Simulation summary

Task: estimate the PBE result for HfTiO4 (Pc).
Answer: length of lattice vector a 4.976 Å, lattice parameter b 4.985 Å, lattice constant c 5.367 Å, ρ 7.292 g/cm^3, average distance from each atom to its closest neighbor 1.924 Å and conventional unit-cell parameter β 96.62 deg
In experiments on HfTiO4 (Pbcn), the density is 7.21 g/cm³.

Q: What does r²SCAN give for W2C (P-31m)?
A: The length of lattice vector a is 5.235 Å and the lattice constant c is 4.748 Å.
As measured, W2C (P-31m) has a = 5.184, c = 4.721 Å (ε-Fe2N type, powder, quenched from 2370-2670 K, neutron diffraction).

Q: What does r²SCAN give for a N atom occupying a C lattice site (NC) in Zr2CS MAX phase (P63/mmc) (1 in 8)?
A: The length of lattice vector a is 3.425 Å, the lattice constant c is 12.16 Å, the ⟨d⟩ from the doped site to its 6 NNs is 2.320 Å and the per-atom volume change ΔV/V0 is -0.487 %.

Task: estimate the PBEsol result for a Bi atom occupying a Sn lattice site (BiSn) in orthorhombic HfSnSiGeO8 (Imm2) (1 in 4).
Answer: length of lattice vector a 6.445 Å, lattice parameter b 6.556 Å, lattice constant c 6.029 Å, ⟨d⟩ from the doped site to its 6 NNs 2.189 Å and per-atom volume change ΔV/V0 1.685 %

Task: estimate the PBEsol result for an I atom occupying a Te lattice site (ITe) (next to 3 Ge) in a sheet of GeSb2SeTe3 (1 in 12).
Answer: length of lattice vector a 4.170 Å, z_max − z_min of the atomic positions 10.60 Å, ⟨d⟩ from the doped site to its 3 NNs 2.971 Å and relative change in area per atom 1.629 %

Q: What does PBEsol give for orthorhombic Ti3O5 (Cmcm)?
A: The length of lattice vector a is 3.759 Å, the lattice parameter b is 9.742 Å, the lattice constant c is 9.905 Å, the ρ is 4.095 g/cm^3, the average distance from each atom to its closest neighbor is 1.922 Å and the closest atom–atom distance is 1.895 Å.
Experiment gives Ti3O5 (Cmcm) a = 3.747, b = 9.465, c = 9.715 Å (diffraction, on the paper's own axes). Experiment gives Ti3O5 (C2/m) a density of 4.24 g/cm³ (298 K).

Task: estimate the r²SCAN+D3(BJ) result for trigonal ZrO2 (P-3m1).
Answer: length of lattice vector a 3.265 Å and lattice constant c 4.572 Å

Q: What does r²SCAN give for a Cd atom occupying an Al lattice site (CdAl) (site 1 of 4) in monoclinic GaAl4As5 (Cm) (8.33% Cd)?
A: The length of lattice vector a is 13.39 Å, the lattice parameter b is 4.018 Å, the lattice constant c is 9.867 Å, the ⟨d⟩ from the doped site to its 4 NNs is 2.607 Å and the per-atom volume change ΔV/V0 is 1.305 %.

Q: What does PBEsol give for a N atom occupying an O lattice site (NO) (site 1 of 3) in orthorhombic GeSi3O8 (Cmmm) (1 in 16)?
A: The length of lattice vector a is 5.996 Å, the lattice parameter b is 6.047 Å, the lattice constant c is 5.495 Å, the ⟨d⟩ from the doped site to its 3 NNs is 1.843 Å and the per-atom volume change ΔV/V0 is 0.810 %.

Q: What does r²SCAN give for monoclinic TaVO5 (P21/m)?
A: The length of lattice vector a is 3.930 Å, the lattice parameter b is 3.714 Å, the lattice constant c is 12.36 Å and the conventional unit-cell parameter β is 90.15 deg.

Task: estimate the PBEsol result for orthorhombic CrMnO4 (Cmmm).
Answer: length of lattice vector a 6.201 Å, lattice parameter b 6.207 Å and lattice constant c 2.849 Å

Q: What does LDA give for hexagonal Zr4CdSnC2 (P-6m2)?
A: The length of lattice vector a is 3.307 Å and the lattice constant c is 14.68 Å.

Task: estimate the PBE result for PbCd4Se5 (Imm2).
Answer: length of lattice vector a 4.427 Å, lattice parameter b 22.81 Å, lattice constant c 6.296 Å, ρ 5.493 g/cm^3, average distance from each atom to its closest neighbor 2.713 Å and closest atom–atom distance 2.682 Å

Task: estimate the PBE result for a N atom occupying a S lattice site (NS) in hexagonal Hf2S (P63/mmc) (1 in 8).
Answer: length of lattice vector a 3.367 Å, lattice constant c 11.63 Å, ⟨d⟩ from the doped site to its 6 NNs 2.440 Å and per-atom volume change ΔV/V0 -2.236 %

Q: What does PBE give for trigonal Zn4SSeTe2 (P3m1)?
A: The length of lattice vector a is 4.167 Å and the lattice constant c is 13.63 Å.

Q: What does PBEsol give for a free-standing 2D crystal of InTe?
A: The length of lattice vector a is 4.289 Å and the z_max − z_min of the atomic positions is 5.539 Å.